Sr3Au2Sn in P4/mmm
functional: HSE12
density of states within about 0.2 eV of the Fermi energy: 0.443 states/eV per atom

Pt7Ni2, (11-20) film, about 7 Å thick ({211} on the underlying cubic axes)
functional: HSEsol
calculated band-gap energy: 0.0 eV

Rb2SbF5 in Cmcm, Pb_Sb defect, sublattice concentration 1/4
functional: HSE
remark: doubtful: two programs disagree under PBEsol
ΔE_sub: 2.2 eV

tetragonal SrTiO3, Y_Sr defect, sublattice concentration 1/8
functional: HISS
calculated largest gap near EF: 4.212 eV
calculated gap between the highest occupied and lowest unoccupied levels: 0.000 eV
experiment: SrTiO3 (perovskite, I4/mcm): band gap = 3.25 eV (single crystal, 8 K, time-gated photoluminescence)

CaNiAgGe in P4/nmm, (101) surface, 11.0 Å film
functional: r²SCAN
density of states within about 0.2 eV of the Fermi energy: 0.425 states/eV per atom

Au2Cu4Sn3Bi3 in P3m1, B_i^× defect, 36 atoms/cell
functional: HSE12s
density of states within about 0.4 eV of the Fermi energy: 0.322 states/eV per atom

Ruddlesden-Popper barium orthostannate, Re-on-Sn substitution, 1 in 5
functional: HSE
calculated gap between the highest occupied and lowest unoccupied levels: 2.496 eV
total magnetization of the cell: 3 μ_B

TaNbMoP3 in P3m1, W substituting for Ta, 1 in 4
functional: r²SCAN
density of states within about 0.4 eV of the Fermi energy: 0.362 states/eV per atom

MnRh6Al5 in Cmmm, (010)-oriented surface, 12.6 Å thin film
functional: MACE-MPA-0 (machine-learned potential)
surface energy per unit area: 2.0 J m-2

Nb6PtAl in Pm-3, V_Nb^× defect, vs. pure elements, 32 atoms/cell
functional: HSE
remark: doubtful: it includes the strain energy of another functional's geometry
E_f: 2.4 eV

FeAl5 in P21/m, Fe_i^× defect, Fe-rich case, periodic cell with 36 atoms
functional: r²SCAN
E_f: 1.1 eV

In3Se2S2 in R3m, neutral In vacancy (site 2 of 4), 28-atom cell
functional: r²SCAN
density of states within about 0.4 eV of the Fermi energy: 0.151 states/eV per atom

AgInSe2 in Pna21, (100) surface, 14.6 Å film
functional: r²SCAN
surface energy per unit area: 0.3 J m-2

Hf3Zr3GaBi2 in P-62m
functional: GGA-PBEsol
mean atomic volume: 22 Å³/atom

ZrTiN in Pmmn, C_N defect, sublattice concentration 1/8
functional: r²SCAN
ΔE_sub: 1.7 eV

Sc5RuNi2 in I4/mcm, B_i^× defect, vs. pure elements, 32 atoms/cell
functional: PET-OMat-S (machine-learned potential)
E_f: 0.1 eV

Ca4Cu3Al in Pmm2, Ag_Cu defect (site 1 of 3), sublattice concentration 1/12
functional: r2SCAN+SOC
density of states within about 0.4 eV of the Fermi energy: 0.627 states/eV per atom

ordered In2.5Ga0.5N2As in P1, Sn_As defect (next to 1 Ga and 3 In), sublattice concentration 1/4
functional: SG4
density of states within about 0.4 eV of the Fermi energy: 0.097 states/eV per atom

IrPtSn4 in P4/mmm, (101) surface, 11.1 Å film
functional: HSE
vacuum work function: 4.3 eV

Sc4RuZnGa2 in R-3m, (10-10)-oriented surface, 6.7 Å thin film
functional: BEEF-vdW
vacuum work function: 3.7 eV

SrMnF6 in R-3m, O_F defect, sublattice concentration 1/24
functional: LDA+U
remark: doubtful
total magnetization of the cell: 11 μ_B
maximum atom-resolved spin moment: 2.802 μ_B

Mn5Fe2Ni3 in Cmmm
functional: r²SCAN
remark: doubtful: this method may have relaxed the cell to another structure than the given one
magnetic moment: 2.7 Bohr magnetons per atom

PbSnTe2 in Amm2, 2D sheet, 3 monolayers
functional: rev-vdW-DF2
directional harmonic mean hole mass ⟨1/mh*⟩⁻¹: 0.122 m_0

UAg2Tl2Se4 in C2/m, (010) surface, 6.3 Å film
functional: r²SCAN
maximum atom-resolved spin moment: 1.428 μ_B

Y4AsSe3 in Cmmm, neutral Se interstitial, 32-atom cell
functional: r2SCAN+SOC
density of states within about 0.4 eV of the Fermi energy: 0.359 states/eV per atom

Li2HfF6 in P-31m, H_i^× defect, 27 atoms/cell
functional: DD-PBE0
remark: doubtful: the cell's symmetry or starting geometry may have kept it from a lower structure
calculated largest gap near EF: 8.128 eV
calculated gap between the highest occupied and lowest unoccupied levels: 3.871 eV
maximum atom-resolved spin moment: 0.297 μ_B

HfFePd6 in P4/mmm, Pd_Hf^× defect, vs. pure elements, 32 atoms/cell
functional: MACE-MPA-0 (machine-learned potential)
E_f: 3.4 eV

cotunnite HfO2
functional: r2SCANh
calculated band-gap energy: 4.8 eV
experiment: HfO2 (phase not stated): band gap = 6.0 eV (gate oxide)

GaAl2Sb3 in Cc, (010)-oriented surface, 19.5 Å thin film
functional: DFT-LDA
remark: doubtful: it includes the strain energy of another functional's geometry
surface energy per unit area: 0.7 J m-2

NaCaP in F-43m, (110)-oriented surface, 19.0 Å thin film
functional: r2SCAN+D3(BJ)
surface energy per unit area: 0.8 J m-2

ordered ScTe0.5Se0.5 in P-6m2, (11-20)-oriented surface, 9.7 Å thin film
functional: WC
vacuum work function: 3.1 eV

Po3Se in Im-3m
functional: r2SCAN+SOC
calculated band-gap energy: 0.0 eV